[r2SCAN] NiIrGeSi in P2_1/m, monoclinic: density of states within about 0.2 eV of the Fermi level = 0.259 states/eV per atom
[PBE] RuNiAl2 in P4/mmm, +1.6% uniaxial strain along [001], other dimensions held: density of states within about 0.2 eV of the Fermi level = 0.363 states/eV per atom, mean Fermi velocity = 5.186 10⁵ m/s, energy relative to the unstrained cell = 3.022 meV/atom, uniaxial stress, positive in tension = 4.728 GPa
[PBE] Sn2CGe in P-4m2, tetragonal: density of states within about 0.2 eV of the Fermi level = 0.185 states/eV per atom, mean Fermi velocity = 3.830 10⁵ m/s
[vdW-DF-cx] WReO6 in P4/mmm: density of states within about 0.2 eV of the Fermi level = 0.157 states/eV per atom
[PBE] B2 MnNi in Pm-3m, cubic: density of states within about 0.2 eV of the Fermi level = 0.763 states/eV per atom, mean Fermi velocity = 3.246 10⁵ m/s, spin polarisation near the Fermi level = -63.63 %, largest spin moment on one atom = 3.503 μB
[PBE] intermetallic MoAg6 in Fm-3m, cubic, -1% [111] uniaxial strain: density of states within about 0.2 eV of the Fermi level = 0.462 states/eV per atom, spin polarisation near the Fermi level = -3.70 %, largest spin moment on one atom = 3.067 μB
[PW91] TiHf4CN4 in R3m, rhombohedral, +1.5% [11-20] uniaxial strain: density of states within about 0.2 eV of the Fermi level = 0.297 states/eV per atom
[WC] Co4N in Pm-3m, on the lattice of Mn4N: density of states within about 0.2 eV of the Fermi level = 1.339 states/eV per atom, spin polarisation near the Fermi level = -78.05 %, largest spin moment on one atom = 1.882 μB [experiment: Co4N (Pm-3m): ordered moment 1.48 μB (film, for Co, 300 K, XMCD)]
[LDA] Pb2CGe in P3m1, trigonal: density of states within about 0.2 eV of the Fermi level = 0.321 states/eV per atom
[WC] intermetallic WNi2Al in Fm-3m, cubic, in the unit cell of TiNi2Al: density of states within about 0.2 eV of the Fermi level = 0.639 states/eV per atom, mean Fermi velocity = 4.046 10⁵ m/s, largest spin moment on one atom = 0.000 μB
[LDA] silver oxide (AgO) in P4_2/mmc, tetragonal, ε_biax = +0.75% in the (001) plane: density of states within about 0.2 eV of the Fermi level = 0.434 states/eV per atom, mean Fermi velocity = 3.663 10⁵ m/s, energy relative to the unstrained cell = 0.381 meV/atom, mean in-plane stress, positive in tension = 0.748 GPa
[PBE] layered perovskite RuSr2O4: density of states within about 0.2 eV of the Fermi level = 0.507 states/eV per atom, spin polarisation near the Fermi level = 9.48 %, largest spin moment on one atom = 0.191 μB
[LDA] ZrSi3C2Ge2 in Cmm2, at 5 GPa: density of states within about 0.2 eV of the Fermi level = 0.251 states/eV per atom
[LDA] indium phosphide (InP) in P6_3/mmc, hexagonal: density of states within about 0.2 eV of the Fermi level = 0.349 states/eV per atom, mean Fermi velocity = 7.276 10⁵ m/s, energy relative to the zinc blende structure = 252.8 meV/atom
[PBEsol] intermetallic Ru3Rh in Pmm2, orthorhombic: density of states within about 0.2 eV of the Fermi level = 0.929 states/eV per atom
[LDA] ordered Si2.5Ge0.5C2 in I-4m2, tetragonal, +1.5% [001] uniaxial strain: density of states within about 0.2 eV of the Fermi level = 0.139 states/eV per atom